Simulation summary

DFT-PBEsol predicts that AuGaZr [F-43m, #216] has a theoretical band gap of 0.60 eV.
DFT (LDA) predicts that BiCuSn [F-43m, #216] (at 4.5 GPa) (remark: without LO-TO splitting) has a highest Γ-point phonon frequency of 129 cm^-1.
rVV10 predicts that Cl2O2Pb2Sr [C2/m, #12] has an atomic volume of 24.5 Å3/atom.
PET-OMat-S (machine-learned potential) gives Si4VW [P4/nmm, #129] an incompressibility of 189 GPa.
DFT-PBEsol gives MoSiV2 [Ama2, #40] a G_VRH of 130.1 GPa, a polycrystalline Young's modulus (Hill) of 328.8 GPa, a Poisson's ratio (Voigt–Reuss–Hill average) of 0.263, an aggregate compressional wave velocity VP of 7.530 km/s, a transverse sound velocity vt of the polycrystalline aggregate of 4.269 km/s and a ΘD (elastic) of 599.0 K.
r2SCAN+SOC gives AuNaSnZn2 [I4mm, #107] an E_form of -0.17 eV/atom.
DFT-PBEsol gives Cl6LiRbSn [P312, #149] (at 3 GPa) a low-frequency dielectric constant of 6.5.
revTPSS predicts that LiMgPdSn [F-43m, #216] has a DOS within ~0.2 eV of EF of 0.265 states/eV per atom and a mean Fermi velocity ⟨vF⟩ of 9.894 10⁵ m/s.
DFT-HSE06 gives GaLaSe2 [P2_1, #4] (at 4 GPa) a theoretical lowest direct band-gap energy E_dir of 1.231 eV.
MACE-MPA-0 (machine-learned potential) gives AlO6V3 [R3, #146] (remark: not the ground state) a second-order elastic constant C44 of 64.39 GPa, a Poisson's ratio (Voigt–Reuss–Hill average) of 0.346, an aggregate compressional wave velocity VP of 7.896 km/s, a transverse sound velocity vt of the polycrystalline aggregate of 3.833 km/s and a ΘD (elastic) of 592.4 K.
DFT-PBEsol gives SrZrF6 [Fm-3m] (remark: without LO-TO splitting) a highest Γ-point phonon frequency of 611 cm^-1.
DFT-PBEsol predicts that Cu3Pt [Pmm2, #25] has an atomic volume of 12.4 Å3/atom.
DFT-PBEsol predicts that β-W (remark: doubtful) has a DOS within ~0.2 eV of EF of 0.307 states/eV per atom.
LDA+SOC gives VTaP2 [Imm2] a theoretical band gap of 0.00 eV.
DFT-r2SCAN gives MoSb2Ti5 [P-4m2, #115] an E_form of -0.41 eV/atom.
DFT-PBEsol predicts that AlGaN3Sc [I4mm, #107] (remark: without LO-TO splitting) has a highest Γ-point phonon frequency of 712 cm^-1.
DFT-HSE06 predicts that Gd3MoO6 [R-3, #148] (remark: doubtful: the run may have ended in a false, metastable or unconverged electronic or spin state) has a net magnetic moment μ of 2.20 μB per atom.
DFT-r2SCAN predicts that Al2InN7Y4 [R3m, #160] has an E_form of -1.34 eV/atom.
r2SCAN+rVV10 predicts that BeS [P-3m1, #164] has an atomic volume of 15.8 Å3/atom.
PET-OMAD-S (machine-learned potential) predicts that Ge2TaV2Zr [P4mm, #99] (remark: without LO-TO splitting) has a highest Γ-point phonon frequency of 305 cm^-1.
DFT-r2SCAN gives AlPdRh2 [P4/mmm, #123] (remark: without LO-TO splitting) a highest Γ-point phonon frequency of 268 cm^-1.
DFT-HSE06 gives CuGe2PdSr [I-4m2, #119] (remark: without LO-TO splitting) a highest Γ-point phonon frequency of 200 cm^-1.
GFN1-xTB (tight binding) predicts that B3N2P [I-4m2, #119] (+4.5% uniaxial strain along [100], other dimensions held) has a lowest q = 0 optical phonon frequency ν_opt (minus sign if imaginary) of 322.7 cm^-1.
MS1 gives TiTa [P21/m] a DOS within ~0.2 eV of EF of 1.366 states/eV per atom and a mean Fermi velocity ⟨vF⟩ of 2.780 10⁵ m/s.
DFT-PBEsol predicts that SrMgF4 [I41/a] has a low-frequency dielectric constant of 11.1.
In the lab, unstrained SrFeO3 (Pm-3m) shows a saturation moment per atom of 0.7 μB (in a saturating field, 4 K, pulsed-field magnetization along [111]). rVV10 predicts that cubic perovskite SrFeO3 [Pm-3m] (-3% biaxial strain in the (110) plane) has a net magnetic moment μ of 0.68 μB per atom.
PET-OMAD-S (machine-learned potential) gives TaTi5 [P-62m, #189] an atomic volume of 16.9 Å3/atom.
DFT-PBEsol gives Hf3Nb5Ru4 [I4/mmm, #139] a theoretical band gap of 0.00 eV.
rVV10 predicts that S2Se4Sn2Ti [P-3m1, #164] (+3% biaxial strain in the (0001) plane, other dimensions held) has a lowest q = 0 optical phonon frequency ν_opt (minus sign if imaginary) of -165.8 cm^-1.
Measurements on AlCTa2 (P63/mmc) find a resistivity of 23 μΩ cm (273 K). DFT-PBEsol gives AlCTa2 [R3m, #160] an electrical resistivity at 300 K of 13.1 μΩ·cm.
HISS predicts that BaSb2O6 [C2/m] has a G_VRH of 48.39 GPa, a polycrystalline Young's modulus (Hill) of 123.9 GPa, a highest Γ-point phonon frequency of the simulation cell of 829.9 cm^-1, a Poisson's ratio (Voigt–Reuss–Hill average) of 0.280, an aggregate compressional wave velocity VP of 5.332 km/s and a transverse sound velocity vt of the polycrystalline aggregate of 2.946 km/s.
DFT-HSE06 gives GeScY [P4/nmm, #129] an incompressibility of 78 GPa.